Simulation summary

compound & space group & case & theory & remark & result & lab value \\
\hline
CdZnGeO$_{4}$ & No. 74 & - & mBJ & - & electron band mass 0.33 m0 & - \\
face-centered cubic aluminum & - & - & EAM (force field) & - & G$_{Hill}$ 25.66 GPa; E$_{Hill}$ 69.09 GPa; elastic modulus C$_{11}$ 104.6 GPa; elastic modulus C$_{12}$ 59.97 GPa; elastic modulus C$_{44}$ 28.17 GPa & shear modulus = 25 GPa (fcc, 298 K), Young's modulus = 70 GPa (bulk), C11 = 112 GPa (single crystal, 293 K), C12 = 61.3 GPa (cubic, single crystal, 298 K), C44 = 28 GPa (fcc) \\
aluminum indium gallium oxide (Al$_{2}$InGaO$_{6}$) & No. 146 & +2% isotropic strain within the (0001) plane & HSE06@PBE & - & calculated electronic band gap 4.2 eV & - \\
gallium telluride & - & nanosheet & GGA-PBE & - & electron band mass 0.27 m0 & - \\
Si$_{2}$C$_{3}$ & No. 74 & under an applied pressure of 6 GPa & GGA-PBEsol & doubtful: the k-mesh, or the interpolation on it, may be too coarse & density of electronic states g(E) within roughly 0.2 eV on either side of the Fermi level 0.236 states/eV per atom & - \\
Ce2Ru3Pt3B4 & P6/mmm & - & PET-OMat-S (machine-learned potential) & - & elastic modulus C$_{44}$ 107.8 GPa; VRH Poisson's ratio 0.321; isotropic aggregate V$_{P}$ 5.127 km/s; transverse sound velocity v$_{t}$ of the polycrystalline aggregate 2.632 km/s; Debye temperature Θ$_{D}$ from the average sound velocity 365.1 K & - \\
Ge3SiO8 & P2/m & +2.4% biaxial strain in the (010) plane, other dimensions held & rigid-ion Morse (force field) & - & energy relative to the unstrained structure 18.41 meV/atom; mean biaxial stress (tension positive) 12.36 GPa & - \\
Al3As2Sb & P3m1 & - & r2SCAN meta-GGA & - & mean atomic volume 25 Å³/atom & - \\
lead titanium tin oxide (Pb$_{2}$TiSnO$_{6}$) & No. 225 & - & GGA-PBEsol & - & enthalpy of formation -1.9 eV per atom & - \\
AlB2-type chromium diboride & - & - & r2SCAN meta-GGA & - & density of electronic states g(E) within roughly 0.2 eV on either side of the Fermi level 0.366 states/eV per atom; average Fermi velocity 3.444 10⁵ m/s; spin polarization P close to the Fermi level 66.70 %; largest on-site spin moment 2.175 μ_B & ordered moment = 0.5 μB (for Cr, in a cycloidal order, by neutron scattering, on a very thin sample) \\
LuAP & No. 140 & lattice parameters set to ScAlO$_{3}$ values & vdW-DF & - & calculated electronic band gap 4.4 eV & - \\
magnesium manganese oxide (MgMnO$_{2}$) & No. 156 & - & SevenNet-0 (machine-learned potential) & - & minimum optical phonon frequency ω$_{min}$ at the Γ point (imaginary modes negative) 51.53 cm⁻¹ & - \\
Fe-Co-Ni compound FeCoNi$_{2}$ & No. 25 & -3% isotropic strain within the (001) plane & GGA-PBEsol & - & mean atomic volume 10 Å³/atom & - \\
BiVAs$_{2}$Cl$_{2}$ & No. 6 & - & PBE+D3(BJ) & - & calculated electronic band gap 0.0 eV & - \\
Ca$_{2}$Mg$_{4}$AsBi$_{3}$ & No. 8 & uniaxial strain ∥ [001]: +1.2% & MACE-MPA-0 (machine-learned potential) & - & energy relative to the unstrained structure 0.669 meV/atom; uniaxial stress (tension positive) 0.620 GPa & - \\
Ga$_{4}$TeSe$_{3}$ & No. 156 & - & PBE+D3(BJ) & - & mean atomic volume 26 Å³/atom & - \\
calcium vanadium sulfide (CaVS$_{3}$) & No. 99 & - & GGA-PBE & - & calculated electronic band gap 0.0 eV & - \\
NaCl-type cesium bromide & - & under an applied pressure of 2 GPa & GW (G0W0 from PBE) & - & calculated min. direct gap 7.127 eV & CsBr (Pm-3m) at ambient pressure: band gap = 7.18 eV \\
cadmium oxide & No. 225 & - & DFT-LDA & - & bulk elastic modulus 165 GPa & bulk modulus = 148 GPa (halite, static compression) \\
T′-Pr2CuO4 & I4/mmm & at 10 GPa & GGA-PBE & - & lattice parameter along the a axis 3.904 Å; lattice parameter c 11.57 Å; mass per unit volume 7.707 g/cm^3; mean nearest-neighbor separation 2.152 Å; shortest Pr–X distance (X in the first shell) 2.303 Å; longest Pr bond length in the first coordination shell 2.570 Å & Pr2CuO4 (tetragonal, I4/mmm) at ambient pressure: a = 3.95, c = 12.17 Å \\
Ta$_{2}$Re$_{2}$SeTe$_{7}$ & No. 156 & - & rVV10 & - & mean atomic volume 27 Å³/atom & - \\
magnesium zinc oxide (Mg$_{3}$ZnO$_{4}$) & No. 166 & - & r2SCAN meta-GGA & - & mean atomic volume 9 Å³/atom & - \\
gold aluminum oxide (AuAlO$_{3}$) & No. 15 & - & SevenNet-0 (machine-learned potential) & without LO-TO splitting & highest optical phonon frequency at Γ 654 cm⁻¹ & - \\
Cd2SeTe & P3m1 & at 4 GPa & PET-OMAD-S (machine-learned potential) & - & minimum optical phonon frequency ω$_{min}$ at the Γ point (imaginary modes negative) 17.11 cm⁻¹ & - \\
Ag-Cu-Bi compound Ag$_{5}$CuBi$_{2}$ & No. 6 & - & PBE+D3(BJ) & - & enthalpy of formation 0.1 eV per atom & - \\
Tl$_{8}$C$_{4}$Te$_{2}$SeS & No. 160 & -1% isotropic strain within the (11$\bar{2}$0) plane & r2SCAN meta-GGA & - & mean atomic volume 25 Å³/atom & - \\
In2SbCl & Pmn21 & - & PET-OMat-S (machine-learned potential) & - & mean atomic volume 31 Å³/atom & - \\
scandium aluminum nitride (Sc$_{3}$AlN$_{4}$) & No. 12 & -0.8% isotropic strain within the (001) plane & PET-OMat-S (machine-learned potential) & - & minimum optical phonon frequency ω$_{min}$ at the Γ point (imaginary modes negative) 169.9 cm⁻¹ & - \\
gallium antimonide & No. 119 & under an applied pressure of 1 GPa & GGA-PBEsol & - & mean atomic volume 22 Å³/atom & - \\
antimony telluride & No. 166 & +0.5% isotropic strain within the (0001) plane & PBE+D3(BJ) & - & mean atomic volume 32 Å³/atom & unstrained Sb2Te3 (R-3m): volume = 31.24 Å³/atom (diffraction) \\
delta-Ni$_{3}$Sb & - & uniaxial strain ∥ [001]: +1% & GGA-PBE & - & longest Ni bond length in the first coordination shell 2.705 Å; average transverse strain -0.345 % & - \\
Fe-Co-Pd-Ni compound Fe$_{2}$CoPd$_{2}$Ni & No. 38 & uniaxial strain ∥ [010]: +3% & EAM (force field) & - & mean atomic volume 13 Å³/atom & - \\